Computed values

Crystal  Symmetry  System  Functional  Remark  Result  experiment
Sr2H2BrI  P4mm  Te substituting for Br, 1 in 4  DFT-PBEsol  -  M_tot per cell 0.926 Bohr magnetons; largest atomic spin magnetic moment 0.435 Bohr magnetons  -
Sc₂S₂Te(010) slab  Immm  7.6 Å thick layer  MACE-MPA-0 (machine-learned potential)  -  γ_surf 0.32 J/m^2  -
In₃GaAl₂AsSb₅  P1  -  DFT-PBEsol  -  volume 30.5 Å^3/atom  -
Ti₈FeCo₃In₄  P1  -  PET-OMat-S (machine-learned potential)  -  transverse sound velocity vt of the polycrystalline aggregate 2.425 km s⁻¹; Debye temperature from elastic constants 315.2 K  -
IrCu(100) slab  P4/nmm  10.8 Å thick layer  DFT-PBEsol  -  N(E) within ~0.2 eV of EF 0.883 states/eV per atom  -
CaV₂O₅  Pmmn  substitutional Ta impurity at the vanadium site, substitution level 1/8  DFT-r2SCAN  -  lattice parameter along the a axis 3.607 Å; cell length b 11.40 Å; cell parameter along the c axis 4.922 Å; mean dopant–nearest-neighbour distance 1.790 Å; ΔV/V (per-atom volumes) 1.686 %  -
Sc₂HfIr₂  P3̄m1  neutral antisite Hf on the Ir sublattice, 45-atom simulation cell, with respect to the elemental phases  rev-vdW-DF2  doubtful: it includes the strain energy of another functional's geometry  formation enthalpy 4.55 eV  -
Pb₅S₂I₆  C2/m  -  HSE12s  -  CBM effective mass 0.44 mₑ  -
Ba₄Pd₃Cu  Pmm2  substitutional Au impurity at the Pd site (site 1 of 3), substitution level 1/12  DFT-PBEsol  -  N(E) within ~0.4 eV of EF 0.522 states/eV per atom  -
CuTa₂O₆ (copper(II) tantalate)  Immm  substitutional Ag impurity at the Cu site (site 2 of 2), substitution level 1/4  TASK  -  M_tot per cell 2 Bohr magnetons; largest atomic spin magnetic moment 0.651 Bohr magnetons  -
OsAl  Pm3̄m  -  DFT-HSE06  doubtful: it includes the strain energy of another functional's geometry  heat of formation -0.45 eV per atom  formation enthalpy -77 kJ/mol, or -0.399 eV/atom (powder, direct synthesis calorimetry)
Co₂PtNi₂  -  (110)-cut slab, around 7 Å in thickness, indices relative to the ordered structure's axes  DFT-r2SCAN  -  magnetic moment 1.14 μ_B/atom  -
Hf₃Ni₂SiGe₃  Cm  -  DFT-HSE06  -  calculated bandgap 0.00 eV  -
Ba₃Ge₄(010) slab  Immm  7.5 Å thick layer  DFT-HSE06  -  calculated bandgap 0.00 eV  -
Sc₃Zn₂Ga  P4/mmm  neutral antisite Sc on the Zn sublattice, 24-atom simulation cell, with respect to the elemental phases  DFT-r2SCAN  -  formation enthalpy 1.90 eV  -
ZrTaIr₂  P4/mmm  neutral Ir vacancy, 32-atom simulation cell, with respect to the elemental phases  DFT-HSE06  doubtful: it includes the strain energy of another functional's geometry  formation enthalpy 2.85 eV  -
AgCdInS₃(010) slab  Cm  6.1 Å thick layer  DFT-HSE06  -  ionization energy 6.27 eV  -
Cs₂ZnSnTe₄(100) slab  I4̄2m  4.5 Å thick layer  DFT (LDA)  -  electron affinity χ 3.80 eV  -
YRh₂Zn₄  P4₂/mnm  -  r2SCAN+SOC  doubtful: it includes the strain energy of another functional's geometry  heat of formation -0.51 eV per atom  -
ordered Cd₀.₅Hg₀.₅S₀.₅Se₀.₅(100) slab  Pmn2₁  4.2 Å thick layer  DFT (LDA)  -  ionization energy 6.00 eV  -
SrBeF₄ (strontium fluoroberyllate)  P2₁/c  -  DFT-HSE06  -  calculated largest spacing between adjacent energy levels near the Fermi level 9.890 eV; calculated occupied-unoccupied gap 9.890 eV  -
ScTaCo2Bi2  Pmn21  (100) surface, 6.4 Å film  DFT-HSE06  -  calculated smallest valence-to-conduction band gap at the same k-point 0.465 eV  -
PdNi  -  (001)-cut slab, ~9 Å slab cut parallel to {311} of the cubic parent structure, with Pt occupying the outermost Pd sites  DFT (LDA)  -  work function φ 5.76 eV  -
CdZn₂S₂Se(112̄0) slab  R3m  5.9 Å thick layer  MVS  -  ionization energy 6.43 eV  -
Sr4HfO6  R-3c  neutral H interstitial, 44-atom cell, from the pure elements  DFT-r2SCAN  -  formation enthalpy 2.50 eV  -
CaTiF6  Fm-3m  (001) surface, 12.3 Å film  DFT-PBEsol  -  electron affinity χ 4.67 eV  -
Ta₇BiGa₄C₄  P3̄m1  long dopant–dopant distance  DFT (LDA)  -  N(E) within ~0.4 eV of EF 0.404 states/eV per atom  -
Ti2InN  P63/mmc  (11-20) surface, 4.6 Å film  PET-OMat-S (machine-learned potential)  -  γ_surf 1.75 J/m^2  -
Cu₃Ge (copper germanide)  P6₃/mmc  -  DFT-PBEsol  -  volume 12.2 Å^3/atom  -
Ru₅Co₇  P3m1  -  DFT-PBEsol  -  elastic constant C13 149.7 GPa; elastic constant C33 489.9 GPa; elastic constant C44 120.0 GPa; largest atomic spin magnetic moment 1.681 Bohr magnetons; polycrystalline Poisson's ratio ν (Hill average) 0.281  -
Fe₃Pt₂Ni₃  P4mm  neutral H in an interstitial position, calculated in a cell of 32 atoms  BEEF-vdW  -  N(E) within ~0.4 eV of EF 0.918 states/eV per atom; spin polarisation in the vicinity of the Fermi level -52.38 %; M_tot per cell 44.49 Bohr magnetons; largest atomic spin magnetic moment 2.928 Bohr magnetons  -
W5Mo7  C2/m  -  DFT-r2SCAN  -  volume 15.8 Å^3/atom  -